DFT results

When antifluorite K2Te (at 1 GPa) is calculated with r2SCAN, the volume per atom is 43 A^3/atom. Experiment gives K2Te (Fm-3m) at ambient pressure a volume of 45.15 Å³/atom (diffraction).